## sphalerite ZnSe(1 1 0) surface, 6.0 Å thin film
DFT (r2SCAN) results
surface energy: 0.46 J/m2
experiment: surface energy 0.6 J/m² ((110) face, fracture energy, fracture experiments)

## MoSSe, tantalum on the molybdenum site (Ta_Mo) in a sheet, 1/12 substitution
HSEsol results
remark: doubtful
electron affinity: 5.37 eV

## AlBNSb(112̄0) surface (space group P3m1), 3.4 Å thin film
vdW-DF-cx results
ionization potential: 4.94 eV

## Zr₂GaBi(0 1 0) surface (space group Amm2), 7.8 Å thin film
DFT-PBE results
density of states within about 0.2 eV of the Fermi level: 1.052 states/eV per atom

## GeO₂, thin (001)-oriented layer, roughly 7 Å in thickness, outermost Ge sites occupied by Sn
HSE06@PBE results
calculated smallest direct gap: 1.855 eV

## BaCaHfTiO6 (space group I-4)
hybrid DFT (HSE06) results
remark: doubtful: it includes the strain energy of another functional's geometry
energy of mixing from BaCaTi2O6 and BaCaHf2O6 in the I-42m structure: 4.704 meV/atom

## LuScSi₂O₇ (space group C2), neutral oxygen monovacancy (V_O) (site 1 of 4), 33-site supercell
DFT-PBEsol results
calculated widest gap near the Fermi level: 2.922 eV
calculated gap between filled and empty levels: 2.922 eV

## TiCl₄ (space group P2/c)
SevenNet-0+D3(BJ) (machine-learned potential) results
volume: 24.3 Å³/atom
experiment: TiCl4 (P21/c): volume 29.62 Å³/atom (150 K, diffraction)

## HfSe(112̄0) surface (space group P6̄m2), 8.7 Å thin film
DFT (r2SCAN) results
mean distance to the nearest neighbour: 2.665 Å
distance between the film's outermost nuclei: 7.549 Å
shortest distance between two atoms: 2.629 Å

## SrPbHfTiO₆ (space group Pmmm)
DFT-PBEsol results
electron effective mass: 0.70 m_e

## TaMoSe₄ (space group Cm), 2D sheet, N = 5 layers
DFT (r2SCAN) results
work function: 5.65 eV

## InCu₃O₂ (space group R3̄m), nitrogen on the oxygen site (N_O), 1/8 substitution
revPBE results
density of states within about 0.4 eV of the Fermi level: 0.176 states/eV per atom

## BiSb₃Se₄Te₂ (space group Pm), 2D sheet, number of layers: 1
HSE06@PBE results
calculated smallest direct gap: 1.497 eV

## B₂S₂Te, neutral antisite boron on the tellurium sublattice (B_Te) in a sheet, pure-element reservoirs, 35-atom supercell
MACE-MPA-0 (machine-learned potential) results
formation energy: -1.70 eV

## HfVO₄, 2D sheet
RPBE results
work function: 5.98 eV

## Al₆C₃N₂ (space group R3̄m)
PBE+D3(BJ) results
calculated gap between filled and empty levels: 0.000 eV